First-principles data

As measured, Sb2SSe2 (alloy, Pnma) has a band gap of 1.25 eV (nanostructure, optical absorption). Within DFT (LDA), monoclinic Sb2SSe2 in C2/m is found to have a calculated band gap of 0.0 eV.
A (100) slab of orthorhombic Pb4Se3Te in Imm2 (15.5 Å slab) was studied in DFT (r2SCAN) (remark: doubtful), where its surface energy equals 0.2 J/m².
rhombohedral Ga5N2PAs2 in R3m was studied in hybrid DFT (HSE06) (remark: doubtful: it includes the strain energy of another functional's geometry), where its formation energy equals -0.2 eV per atom.
Within hybrid DFT (HSE06), the (10-10) surface of Ca3AuIn3Ge2 in P-62m (12.7 Å film) is found to have a density of states within about 0.2 eV of the Fermi level of 0.256 states/eV per atom.
Within DFT (r2SCAN), the neutral manganese self-interstitial in tetragonal MnLiCsTe2 in I-4m2 (cell size N_atoms = 45) (remark: not the ground state) is found to have a calculated widest gap near the Fermi level of 0.742 eV and a calculated gap between filled and empty levels of 0.285 eV.
A (100) slab of orthorhombic Al2CoMn2B2 in Cmmm (7.1 Å slab) was studied in PBEsol+DMFT, where its calculated band gap equals 0.0 eV.
rhombohedral InTl3Sc4Se8 in R-3m was studied in hybrid DFT (HSE06), where its energy of mixing from ScInSe2 and ScTlSe2 in the R-3m structure equals 0.520 meV/atom.
Within DFT-PBEsol, niobium-site rhenium in D022 Pd3Nb (sublattice concentration 1/9) is found to have a substitution energy of 2.3 eV.
Zn substituting for Mg (next to 1 Ca and 11 Mg) in CaMg8 in I4/mmm (1 in 24) was studied in PET-OMAD-S (machine-learned potential), where its substitution energy equals 0.0 eV.
Within hybrid DFT (HSE06), a (111) slab of cubic VK2Br6 in Fm-3m (5.9 Å slab) is found to have a largest spin moment on one atom of 1.087 μB.
The (010) surface of BaCuBiSe3 in P21/m (6.2 Å film) was studied in HSEsol, where its calculated band gap equals 1.5 eV.
The (010) surface of Mg5Rh6Bi in Cmmm (6.6 Å film) was studied in hybrid DFT (HSE06), where its calculated band gap equals 0.0 eV.
Within DFT-PBEsol, oxygen-site nitrogen in rhombohedral BiBa3NaO6 in R-3c (sublattice concentration 1/24) is found to have a calculated gap between filled and empty levels of 0.412 eV.
GeBiTe3 in P-31m was studied in rev-vdW-DF2, where its bulk modulus equals 22 GPa.
A (010) slab of orthorhombic OsPuB4 in Cmmm (4.7 Å slab) was studied in DFT (r2SCAN) (remark: not the ground state), where its calculated band gap equals 0.0 eV.
Within SCAN, the (101) surface of tetragonal TlS in I4/mcm (5.1 Å film) (remark: doubtful: it includes the strain energy of another functional's geometry) is found to have a surface energy of 0.2 J/m².
A (001) slab of Nb (~14 Å thick, outermost Nb replaced by Ti) was studied in hybrid DFT (HSE06), where its density of states within about 0.2 eV of the Fermi level equals 0.691 states/eV per atom, its spin polarisation near the Fermi level equals 5.41 % and its largest spin moment on one atom equals 1.347 μB.
Selenium-site antimony (site 1 of 3) in monoclinic PdGeSe3 in C2/m (sublattice concentration 1/18) was studied in r2SCAN+rVV10, where its lattice constant a equals 14.63 Å, its lattice constant b equals 3.670 Å, its lattice constant c equals 9.475 Å, its mean distance from the doped site to its 2 nearest neighbours equals 2.613 Å and its change in volume per atom equals 0.605 %.
orthorhombic CrAsSe in Pca21 was studied in DFT (r2SCAN), where its largest spin moment on one atom equals 3.071 μB.
Germanium-site platinum in alpha-cristobalite GeO2 (sublattice concentration 1/8) was studied in N12 (remark: doubtful: it includes the strain energy of another functional's geometry), where its substitution energy equals 6.3 eV.
Aluminum-site indium (site 1 of 3) in trigonal Al9Pd13 in P-3m1 (sublattice concentration 1/18) was studied in r2SCAN+rVV10, where its density of states within about 0.4 eV of the Fermi level equals 0.300 states/eV per atom.
Within hybrid DFT (HSE06), a (100) slab of tetragonal Cu2La4O in I4/mmm (9.8 Å slab) is found to have a work function of 2.4 eV.
Neutral lead on the iron site (site 2 of 2) in triclinic Fe2PbP4O14 in P-1 (42-atom simulation cell, with respect to the elemental phases) was studied in DFT (r2SCAN) (remark: not the ground state), where its formation energy equals 3.0 eV.
A 2D form of rhombohedral Sn2HfS3Se3 in R3 (N = 2 layers) was studied in HSEsol, where its calculated smallest direct gap equals 1.495 eV.
Within N12, tellurium-site arsenic (site 6 of 6) in triclinic ZnCd2Te3 in P1 (sublattice concentration 1/12) is found to have a calculated widest gap near the Fermi level of 0.597 eV and a calculated gap between filled and empty levels of 0.000 eV.
hexagonal AlAuTi in P63/mmc was studied in PET-OMAD-S (machine-learned potential), where its formation energy equals -0.5 eV per atom.
Within hybrid DFT (HSE06), the (110) surface of MgMnAu2 in P4/mmm (4.5 Å film) is found to have a calculated band gap of 0.0 eV.
Within DFT-PBEsol, hexagonal RbTe in P-62m is found to have a volume of 45 Å³ per atom.
Within DFT (r2SCAN), the (111) surface of RuIr3 in Pm-3m (6.6 Å film) is found to have a surface energy of 2.6 J/m².
tetragonal TiZrHf2O8 in P-42m was studied in DFT-PBEsol, where its calculated widest gap near the Fermi level equals 3.440 eV and its calculated gap between filled and empty levels equals 3.440 eV.
Within MACE-MPA-0 (machine-learned potential), Ta5Cr in C2/m is found to have a lowest optical phonon at the zone centre (negative if imaginary) of 92.32 cm⁻¹.
Within MS1, monoclinic Sc3Sb2Te in C2/m is found to have a density of states within about 0.4 eV of the Fermi level of 0.383 states/eV per atom.